Calculated properties

CsPdO6Br in P312, No. 149, +2.25% biaxial strain in the (11-20) plane by HSE06 → volume 16.9 Å³/atom
Pt2NiAgCo8 in P2/m, No. 10, -2% uniaxial strain along [010] by PBEsol → density of states within about 0.4 eV of the Fermi level 1.077 states/eV per atom, spin polarisation near the Fermi level -63.69 %, largest spin moment on one atom 1.764 μB, energy relative to the unstrained cell 1.891 meV/atom, uniaxial stress, positive in tension -2.577 GPa
AlIn2GaP3Sb in Pm, No. 6 by TASK → theoretical band gap 1.34 eV
WGeO4 in P4/mmm, No. 123, at 12 GPa by PET-MAD-S 1.6 (machine-learned potential) → volume 9.2 Å³/atom
Fe5B2Pb in I4/mcm, No. 140 by SevenNet-l3i5 (machine-learned potential) → energy of formation -0.04 eV/atom
SrCa6 in R-3, No. 148 by PET-OMat-S (machine-learned potential) → lowest optical phonon at the zone centre (negative if imaginary) 36.06 cm⁻¹
Mg2NiO4 in Cmmm, No. 65 by PBEsol → energy of formation -2.01 eV/atom
MnS2 in P-3m1, No. 164 by rev-vdW-DF2 → orbital moment of the most magnetic element 0.001 μB
TiAlSe3 in Pnma, No. 62 by PBEsol+DMFT → largest lasting moment of a d shell in the paramagnet 0.863 μB, largest instantaneous moment of a d shell 1.579 μB, mass enhancement of the quasiparticles 2.251
C6H9FO4 in P212121 by r2SCAN+D3(BJ) → lattice constant a 7.302 Å, lattice constant b 8.167 Å, density 1.585 g/cm³, mean distance to the nearest neighbour 1.126 Å, shortest distance from H to its first shell of neighbours 0.980 Å, longest distance from H to its first shell of neighbours 1.095 Å; vs experimental value: a = 7.357, b = 8.286, c = 11.789 Å (150 K, diffraction, on the paper's own axes)
Y2RePt3Si4 in P-4m2, No. 115 by r2SCAN+rVV10 → volume 17.0 Å³/atom
Ta2IrAl5 in C2/m, No. 12 by HSE03 → volume 15.8 Å³/atom
In4AlN2As3 in Cm, No. 8 by r²SCAN → mean distance from the N site to its 4 nearest neighbours 2.249 Å
TiS in P-6m2, No. 187 by LDA (VWN) → density of states within about 0.2 eV of the Fermi level 0.202 states/eV per atom, mean Fermi velocity 2.190 10⁵ m/s
Sc2Rh4Au2B in I4/mmm by PBEsol (remark: without LO-TO splitting) → top optical phonon 617 cm-1
Ba2LaTaO6 in C2/m, No. 12 by PBEsol → volume 15.8 Å³/atom
Ta2TiWCo8 in P-4m2, No. 115 by r²SCAN → lattice constant a 4.748 Å, lattice constant c 6.709 Å, density 11.70 g/cm³, mean distance to the nearest neighbour 2.491 Å, shortest distance from Co to its first shell of neighbours 2.361 Å, longest distance from Co to its first shell of neighbours 2.387 Å
In2SnO in P63/mmc, No. 194 by PBEsol → lowest optical phonon at the zone centre (negative if imaginary) -111.9 cm⁻¹
SrMoS4 in I41/amd by HSE06 → theoretical band gap 1.84 eV
GeBi2Te4 in R-3m, No. 166, +1% biaxial strain in the (10-10) plane by TASK (remark: doubtful) → hole mass (harmonic mean over directions) 0.231 m_e
BiTaO4 in I41/amd, No. 141 by r²SCAN → theoretical band gap 3.34 eV; vs experimental value: BiTaO4 (P-1): band gap = 3.06 eV (powder, UV-vis diffuse reflectance)
Pd5Al3 in Cmmm, No. 65 by PET-OMat-S (machine-learned potential) → energy of formation -0.83 eV/atom
ScGaCl6 in C2, No. 5 by DD-r2SCANH → theoretical band gap 6.24 eV
Cu2CdSiSe2Te2 in Fmm2 by HSE06 → energy of formation -0.40 eV/atom